DFT results

| compound | space group | case | method | remark | result | expt. |
|---|---|---|---|---|---|---|
| BaIrRh | Imma | - | r2SCAN | - | heat of formation -0.1 eV per atom | - |
| α-ditungsten carbide | P3̄m1 | - | PBEsol | - | heat of formation 0.0 eV per atom | formation enthalpy -26.4 kJ/mol, or -0.0912 eV/atom (298 K) |
| ScFeGa5 | P4/mmm | - | MS1 | - | mean atomic volume 16 Å3/atom | - |
| ZrGeSb | P4/nmm | - | PET-OMAD-S (machine-learned potential) | - | mean atomic volume 21 Å3/atom | - |
| Zr3N2O3 | Cmcm | - | SevenNet-l3i5 (machine-learned potential) | - | mean atomic volume 15 Å3/atom | - |
| hexagonal BaBr2 | P-62m | +3% uniaxial strain along [1-100] | QSGW | - | theoretical bandgap energy 6.6 eV | - |
| Hf3ScTi4Sb4 | I4mm | - | PBEsol | - | DOS within ~0.4 eV of EF 0.644 states/eV per atom; Hill shear modulus 56.16 GPa; Young's modulus E in the Hill approximation 146.5 GPa; C11 249.8 GPa; C12 26.84 GPa; C13 90.56 GPa | - |
| Cu2MgSiSeSTe2 | Cm | - | PBEsol | doubtful | hole effective mass mh* harmonically averaged over directions 0.328 m₀ | - |
| BaMg2AgIn | I4mm | - | HSE06 | - | heat of formation -0.3 eV per atom | - |
| PbS | P21/m | at 1.5 GPa | PBEsol | - | lowest ω_opt(Γ) (< 0 if imaginary) 37.44 cm⁻¹ | - |
| Nb3Rh | Pm-3n | +1% uniaxial strain along [110] | r2SCAN | - | DOS within ~0.2 eV of EF 0.659 states/eV per atom; energy relative to the unstrained structure 1.109 meV per atom; σ_uniaxial (tensile > 0) 2.114 GPa | - |
| Ba2BeN2 | I4/mmm | -1.5% uniaxial strain along [100] | PBEsol+D3(BJ) | doubtful | average high-frequency dielectric constant 6.896; mean long-wavelength refractive index 2.626 | - |
| MgZn₄O₅ | I4/mmm | +1.5% (100) biaxial strain | GW (G0W0 from r²SCAN) | - | theoretical minimum direct band gap 3.890 eV | Zn0.8Mg0.2O (alloy, Fm-3m): smallest direct gap 4.73 eV (film, abstract says band gap) |
| sodium tetrafluorobromate (NaBrF₄) | I4̄ | - | LDA | - | theoretical minimum direct band gap 3.336 eV | - |
| V₄I₅Br₃ | Cm | - | rVV10 | not the ground state | heat of formation -0.9 eV per atom | - |
| CrNiIrPt | Pmmm | - | PBEsol | without LO-TO splitting | highest Γ-point phonon frequency 247 cm⁻¹ | - |
| rutile hafnia | - | - | PBEsol | - | lowest ω_opt(Γ) (< 0 if imaginary) 96.33 cm⁻¹; κl,avg (300 K) 24.61 W/m·K; κ_lat ⊥ c at 300 K 20.96 W/m·K; κph ∥ c at 300 K 31.90 W/m·K; isotropic average of the lattice thermal conductivity tensor at 300 K in the absence of isotopic disorder 24.74 W/m·K | HfO2 (phase not stated): thermal conductivity 1.7 W/(m K) (298 K, typical insulator ceramic, specific gravity 9.0), thermal conductivity 1.73 W/(m K) (ceramic), thermal conductivity 1.14 W/(m K) (298 to 698 K) |
| Fe₆CoNi₃ | Amm2 | - | PBEsol | - | magnetization M 1.7 μB/atom | - |
| CoC₂N₂S₂ | C2/m | at 1.5 GPa | HSE06 | - | theoretical bandgap energy 2.6 eV | CoC2N2S2 (C2/m) at ambient pressure: band gap 3.2 eV (powder, diffuse reflectance) |
| Al₄N₃P | P3m1 | - | LDA | - | DOS within ~0.2 eV of EF 0.086 states/eV per atom | - |
| Dy2AsO2 | I4/mmm | - | r2SCAN | - | theoretical bandgap energy 0.0 eV | - |
| strontium molybdate (SrMoO₄) | C2/c | with the lattice vectors of HgMoO₄ | PBEsol | without LO-TO splitting | highest Γ-point phonon frequency 871 cm⁻¹ | unstrained SrMoO4 (I41/a): highest zone-centre phonon 888 cm⁻¹ (spontaneous Raman) |
| SnTeH₂ | R3̄m | - | r²SCAN+rVV10 | - | ρ 6.380 g/cc; mean NN distance 2.272 angstrom; a 3.789 angstrom; unit cell dimension c 31.19 angstrom; average distance from the Sn site to its 7 nearest neighbors 2.263 angstrom | - |
| Y₄Sc₂C₃ | C2/m | - | PBEsol | - | heat of formation -0.4 eV per atom | - |
| O1-nickel dioxide | - | - | r²SCAN+D3(BJ) | - | a 2.773 angstrom; ρ 5.146 g/cc; mean NN distance 1.856 angstrom | - |
| Al₂PSb | R3m | - | PET-OMAD-S (machine-learned potential) | - | mean atomic volume 24 Å3/atom | - |
| YNiSiN | P4/nmm | with the lattice vectors of LaNiSiN | BEEF-vdW | - | DOS within ~0.2 eV of EF 0.449 states/eV per atom | - |
| Ag3TiF7 | R3m | +1% uniaxial strain along [11-20] | r2SCAN | - | mean atomic volume 13 Å3/atom | - |
| Sc2ZrAuCu2Al3 | Amm2 | - | PBEsol | without LO-TO splitting | highest Γ-point phonon frequency 333 cm⁻¹ | - |
| PdAgO₂ | C2/m | - | SG4 | doubtful: the gap is so narrow that the bands may be crossed or inverted | theoretical bandgap energy 0.1 eV | - |
| Sr₂YLuAg₂Se₆ | Cm | - | r2SCAN | - | mean atomic volume 26 Å3/atom | - |
| BaRhGe₃ | I4mm | - | MACE-MPA-0 (machine-learned potential) | - | heat of formation -0.6 eV per atom | - |